When a neutral missing magnesium atom (site 1 of 3) in orthorhombic Mg2ZnO3 (No. 47) (48-site supercell, all Δμ = 0 relative to the elemental phases) is calculated with PET-OMat-S (machine-learned potential), the E_form is 7.17 eV.

When a neutral missing gallium atom (site 2 of 2) in tetragonal In4Ga3AlN8 (No. 81) (32-atom supercell) is calculated with RPBE, the net spin magnetisation per cell is 1.023 μ_B and the maximum site-projected spin moment is 0.107 μ_B.

We ran HSE06@PBE on an orthorhombic Ga2Al3P2As3(100) slab (No. 44) (4.0 Å thick) and found that its calculated minimum direct band gap is 2.624 eV.

We ran DFT (PBEsol) on the (11-20) surface of WMoN2 (P3m1) (8.7 Å film) and found that its ⟨dNN⟩ is 1.980 Å, its film thickness (nucleus to nucleus) is 7.588 Å and its shortest nearest-neighbor distance is 1.927 Å.

When a lanthanum atom occupying a barium lattice site in orthorhombic BaH2 (No. 62) (substitution level 1/8) is calculated with DFT (PBEsol) (remark: doubtful), the net spin magnetisation per cell is 0.386 μ_B and the maximum site-projected spin moment is 0.020 μ_B.

When a trigonal BeZn2S2Se(11-20) slab (No. 156) (3.7 Å thick) is calculated with r2SCAN meta-GGA, the E_vac − E_CBM is 2.75 eV.

We ran rSCAN on a monoclinic LaYO3(010) slab (No. 11) (7.5 Å thick) and found that its E_vac − E_VBM is 4.42 eV.

We ran DFT (PBEsol) on FeNiB (Fmmm) and found that its net spin moment is 0.55 μB/atom.

When a rhombohedral SrCaF4(11-20) slab (No. 166) (4.0 Å thick) is calculated with HSE06@PBE, the E_vac − E_VBM is 8.93 eV.

When a rhombohedral ScInN2(11-20) slab (No. 166) (6.5 Å thick) is calculated with r2SCAN meta-GGA, the calculated minimum direct band gap is 0.273 eV.

We ran DFT (PBEsol) on the (11-20) surface of Ga2NAs (R3m) (3.6 Å film) and found that its ⟨dNN⟩ is 1.991 Å, its film thickness (nucleus to nucleus) is 2.841 Å and its shortest nearest-neighbor distance is 1.854 Å.

We ran PBE+D3(BJ) on orthorhombic CuSe (No. 59) and found that its a-axis lattice constant is 2.825 Å, its unit-cell edge length b is 3.924 Å, its lattice constant c is 6.303 Å, its volumetric mass density is 6.775 g/cc, its ⟨dNN⟩ is 2.408 Å and its mean interlayer distance is 6.303 Å. As measured, CuSe (klockmannite (α), P63/mmc) has a density of 5.99 g/cm³.

When a carbon atom occupying a nitrogen lattice site (site 2 of 3) in rhombohedral YSc4N5 (No. 166) (substitution level 1/15) is calculated with DFT (PBEsol), the a-axis lattice constant is 3.225 Å, the lattice constant c is 39.42 Å, the mean distance between the dopant and its 6 nearest neighbours is 2.283 Å and the relative change in mean atomic volume is 0.771 %.

We ran PET-OMAD-S (machine-learned potential) on a rhombohedral Al2NP(11-20) slab (No. 160) (5.2 Å thick) and found that its specific surface energy is 0.90 J m-2.

When a rock-salt HfN(001) slab (No. 225) (9.1 Å thick) is calculated with DFT (PBE), the density of states within about 0.2 eV of the Fermi energy is 0.453 states/eV per atom.

When willemite-II Si3N4 is calculated with DFT (PBE), the calculated largest Eg near the Fermi energy is 4.129 eV and the calculated energy of the lowest unoccupied state relative to the highest occupied state is 4.129 eV. Measurements on Si3N4 (amorphous) find a band gap of 5.0 eV (stoichiometric).

We ran DFT (PBEsol) on a cobalt atom occupying a platinum lattice site in orthorhombic SrPdPtAs2 (No. 67) (substitution level 1/6) and found that its energy of substitution is 0.43 eV.

We ran DFT-LDA on a nickel atom occupying a platinum lattice site in hexagonal Mg2PtSi (No. 194) (substitution level 1/8) and found that its density of states within about 0.4 eV of the Fermi energy is 0.237 states/eV per atom.

When a sheet of CoC2N2S2 (C2/m) (2 layers) is calculated with DFT (PBE), the calculated energy gap is 0.00 eV. In experiments on bulk CoC2N2S2 (C2/m), the band gap is 3.2 eV (powder, diffuse reflectance).

We ran LAK on orthorhombic Cu3ZnO4 (No. 47) and found that its density of states within about 0.4 eV of the Fermi energy is 0.694 states/eV per atom.

We ran rev-vdW-DF2 on trigonal Zn3SSe2 (No. 156) and found that its calculated largest Eg near the Fermi energy is 1.073 eV and its calculated energy of the lowest unoccupied state relative to the highest occupied state is 1.073 eV.

We ran DFT (PBEsol) on a (11-20) film of WP (about 10 Å thick, with carbon in place of the outermost phosphorus) and found that its density of states within about 0.2 eV of the Fermi energy is 0.505 states/eV per atom.

We ran DFT (PBEsol) on a trigonal LiCaGaAs2(11-20) slab (No. 156) (8.3 Å thick) and found that its ⟨dNN⟩ is 2.538 Å, its film thickness (nucleus to nucleus) is 6.738 Å and its shortest nearest-neighbor distance is 2.358 Å.

We ran PBE+D3(BJ) on neutral fluorine in an interstitial position in hexagonal WMoO4 (No. 187) (24-atom supercell) (remark: doubtful: the cells may differ in a second way, such as a distortion that only some of them made, so their differences needn't come from the stated change) and found that its max. displacement of host atoms is 1.049 Å.

We ran DFT (PBE) on the (11-20) surface of TiNbC2 (R-3m) (7.7 Å film) and found that its work function φ is 3.81 eV.

When a sheet of HfSe2 is calculated with r2SCAN+rVV10, the calculated energy gap is 0.97 eV.

When tetragonal SnSiC2 (No. 122) is calculated with DFT (PBE), the speed of sound (shear waves, polycrystal) is 4.835 km s⁻¹ and the ΘD (elastic) is 673.7 K.

When a trigonal RbKGeF6(11-20) slab (No. 156) (8.8 Å thick) is calculated with HSE06@PBE, the calculated energy gap is 7.53 eV.

We ran LDA (VWN) on a (0001) film of Sb (roughly 15 angstroms thick) (remark: doubtful) and found that its density of states within about 0.2 eV of the Fermi energy is 0.125 states/eV per atom.

We ran DFT (PBE) on the (10-10) surface of GaVC2 (P63mc) (11.4 Å film) and found that its ⟨dNN⟩ is 1.902 Å, its film thickness (nucleus to nucleus) is 10.51 Å and its shortest nearest-neighbor distance is 1.721 Å.

When rhombohedral SnSi3 (No. 160) is calculated with DFT-LDA (remark: doubtful: the gap is so narrow that the bands may be crossed or inverted), the calculated minimum direct band gap is 0.202 eV.

We ran rSCAN on a sheet of rhombohedral CdCl2 (No. 166) (2-layer) and found that its calculated energy gap is 4.34 eV. As measured, bulk CdCl2 (R-3m) has a band gap of 6.4 eV (single crystal, near-normal-incidence reflectance).